We ran MACE-MPA-0 (machine-learned potential) on a neutral O vacancy (site 2 of 2) in HfZrSi2O8 (space group I-4m2, tetragonal) (36-atom supercell, elemental reference states) and found that its E_form is 5.5 eV.
We ran r2SCAN on YIn3O6 (space group Pm, monoclinic) and found that its calculated Eg is 2.0 eV.
When Zn substituting for Al (site 3 of 5) in GaAl5As4Sb2 (space group P1) (1 in 10) is calculated with LDA, the calculated max. energy gap near EF is 0.573 eV and the calculated energy separation between the highest filled and lowest empty states is 0.000 eV.
We ran PBE0@PBE on the (11-20) surface of Zn2PI (space group P3m1) (8.1 Å film) and found that its calculated smallest valence-to-conduction band gap at the same k-point is 3.549 eV.
We ran r2SCAN on the C16 Zr2Ni (101) surface (4.1 Å thick) and found that its N(E) within ~0.2 eV of EF is 1.114 states/eV per atom.
When the SnSi2 (100) surface (space group I4/mmm, tetragonal) (8.3 Å thick) is calculated with PBE (remark: doubtful), the N(E) within ~0.2 eV of EF is 0.537 states/eV per atom.
When the Hf2N2Se (10-11) surface (space group P-3m1, trigonal) (11.2 Å thick) is calculated with vdW-DF, the calculated Eg is 0.0 eV.
When TaMo3 (space group Fm-3m, cubic) is calculated with PET-MAD-S 1.6 (machine-learned potential), the shear modulus (VRH average) is 88.21 GPa, the isotropic Young's modulus in the Voigt–Reuss–Hill (VRH) scheme is 227.4 GPa, the mixing energy relative to Mo and Ta in the Im-3m structure is -114.4 meV per atom, the Poisson's ratio (Voigt–Reuss–Hill average) is 0.289, the polycrystalline longitudinal elastic wave velocity vl is 4.970 km/s and the polycrystalline transverse sound velocity is 2.708 km/s.
We ran PBE0@PBE on the BeZn2S2Se (010) surface (space group Imm2, orthorhombic) (11.1 Å thick) and found that its calculated Eg is 4.4 eV.
When SnSiGe2O8 (space group P2/m, monoclinic) is calculated with SevenNet-0 (machine-learned potential), the formation energy per atom is -1.8 eV/atom.
We ran PBE on the HgZnTe2 (11-20) surface (space group P3m1, trigonal) (9.0 Å thick) and found that its mean nearest-neighbour distance is 2.684 angstrom, its film thickness measured between the outermost atomic centers is 7.509 angstrom and its shortest interatomic distance d_min is 2.610 angstrom.
When FePtNi (space group P3m1, trigonal) is calculated with PBE, the magnetic moment is 1.2 μ_B/atom.
We ran PBE on the zinc blende indium nitride (110) surface (5.4 Å thick) and found that its EA is 4.6 eV. Experiment gives InN (P63mc) an electron affinity of 5.8 eV (approximate value).
When Mo2S3Se (space group P-6m2, hexagonal) is calculated with PBE, the calculated max. energy gap near EF is 0.862 eV and the calculated energy separation between the highest filled and lowest empty states is 0.862 eV. As measured, Mo2S3Se (alloy, P63/mmc) has an optical gap of 1.79 eV (1 layer, photoluminescence).
When the θ-alumina (100) surface (22.9 Å thick) is calculated with PBEsol, the IP is 6.8 eV.
We ran HSE06 on Cl at the Te position (site 2 of 4) in InGa3Te4 (space group P3m1, trigonal) (25% Cl substitution) (remark: doubtful) and found that its total magnetic moment per cell is 0.250 μ_B and its largest local magnetic moment (spin contribution) is 0.065 μ_B.
We ran PBE+D3(BJ) on the Sn4C3Ge (11-20) surface (space group R3m, rhombohedral) (9.4 Å thick) (remark: doubtful) and found that its electron work function is 4.5 eV.
When hcp yttrium (space group P6_3/mmc, hexagonal) is calculated with LDA, the atomic volume is 30 Å³/atom. When Y (P63/mmc) is measured, the volume is 33.79 Å³/atom (diffraction).
We ran HSE06@PBE on GaBN2 (space group P3m1, trigonal) and found that its calculated max. energy gap near EF is 4.439 eV and its calculated energy separation between the highest filled and lowest empty states is 4.439 eV.
We ran r2SCAN on the Ti3Nb3Bi2 (10-10) surface (space group R32, rhombohedral) (6.5 Å thick) and found that its electron work function is 3.7 eV.
We ran HSE06@PBE on a neutral Ge vacancy in a sheet of SnGeS4 (supercell size: 24 atoms) (remark: doubtful) and found that its calculated max. energy gap near EF is 1.542 eV.
When Hg at the Al position (site 1 of 3) in LuAl3O6 (space group R3, rhombohedral) (substituted fraction x = 1/12) is calculated with PET-OMat-S (machine-learned potential), the energy of substitution is 8.0 eV.
When an atomically thin sheet of MoTe2 (molybdenum ditelluride) (space group P2_1/m, monoclinic) (1 ML) is calculated with PET-OMAD-S (machine-learned potential) (remark: doubtful: it includes the strain energy of another functional's geometry), the formation energy per atom is -0.2 eV/atom.
We ran HSE06@PBE on the (11-20) surface of CsRbF2 (space group R-3m) (8.4 Å film) and found that its EA is 0.7 eV.
We ran RPBE on the cubic boron arsenide (110) surface (11.9 Å thick) and found that its EA is 4.8 eV.
We ran PBEsol on a neutral Na vacancy in Na2MnCl4 (space group Pbam, orthorhombic) (supercell size: 28 atoms) and found that its average outward displacement of the defect's nearest neighbors is 0.073 angstrom and its max. displacement of host atoms is 0.343 angstrom.
When the CaAl2Si2 (11-20) surface (space group P-3m1, trigonal) (8.3 Å thick) is calculated with PBEsol, the IP is 3.9 eV.
When an atomically thin sheet of Sn3S2Se4 (space group Cm, monoclinic) (thickness of 2 layers) is calculated with PBE+D3(BJ) (remark: doubtful), the EA is 5.1 eV.
We ran PBE on a neutral Te vacancy (site 1 of 2) in Cu2CdGeTe4 (space group C2, monoclinic) (+0.75% biaxial strain in the (110) plane, 32-atom supercell) and found that its average outward displacement of the defect's nearest neighbors is 0.380 angstrom and its max. displacement of host atoms is 0.685 angstrom.
We ran PET-OMat-S (machine-learned potential) on Fe4Sb3AsS4 (space group P1) and found that its polycrystalline transverse sound velocity is 3.572 km/s and its θD^el is 467.6 K.
When an atomically thin sheet of Pt2SSe3 (space group P2/m, monoclinic) (1 ML) is calculated with rev-vdW-DF2, the IP is 4.9 eV.
When the trigonal tellurium (0001) surface (space group P3_121, trigonal) (8.0 Å thick) is calculated with PBE+D3(BJ), the E_surf is 0.9 J m-2.